## hexagonal GeMn3 (space group #194), [0001] axis strained uniaxially by -2.25%
PBEsol results
magnetic moment: 1.07 μB per atom
measured: unstrained GeMn3 (D0_22, I4/mmm): saturation moment per atom 0.23 μB (298 K, composition Mn3.4Ge)

## half-Heusler BiErPt, in the unit cell of ErPtSb
HSE06 results
remark: doubtful: the run may have ended in a false, metastable or unconverged electronic or spin state
magnetic moment: 0.98 μB per atom

## hexagonal GaMnPt (space group #194)
r2SCAN results
magnetic moment: 1.35 μB per atom
measured: saturation moment per atom 0.8767 μB (Ni2In type, powder, 4 K, VSM magnetometry)

## CMn2 (space group #140), in the unit cell of Mn2B
r2SCAN results
magnetic moment: 1.30 μB per atom

## Ce3SSe2Te3Tl3 (space group #8)
PBEsol results
magnetic moment: 0.25 μB per atom

## Mn2Al3 (space group I4/mmm)
AM05 results
magnetic moment: 0.55 μB per atom

## Mg2NbO6Ti (space group #146)
HSE06 results
magnetic moment: 0.10 μB per atom

## Co3CuMo2 (space group #187)
PBEsol results
remark: doubtful: two programs disagree under PBEsol
magnetic moment: 0.09 μB per atom

## L10 NiFe (space group P4/mmm), +3% uniaxial strain along [100], other dimensions held
LDA results
magnetic moment: 1.49 μB per atom
measured: unstrained Fe0.5Ni0.5 (alloy, Fm-3m): saturation moment per atom 1.65 μB (magnetisation)

## F6GaV (space group #148)
HSE06 results
magnetic moment: 0.25 μB per atom

## Co2Lu2Mn (space group #71), in the unit cell of Y2MnCo2
r2SCAN results
magnetic moment: 1.02 μB per atom

## AlCo4Ti3 (space group #229)
r2SCAN+SOC results
magnetic moment: 0.37 μB per atom

## CuFr2I6Mo (space group #225), P = 1 GPa
WC results
remark: not the ground state
magnetic moment: 0.30 μB per atom

## FeInLa2O6 (space group #148), in the unit cell of La2GaFeO6
HSE06 results
magnetic moment: 0.50 μB per atom

## FeNiPt2 (space group #123), (001) in-plane biaxial strain of +1%
LDA results
magnetic moment: 1.12 μB per atom

## W2MnS4Se2 (space group P3m1)
rVV10 results
remark: not the ground state
magnetic moment: 0.11 μB per atom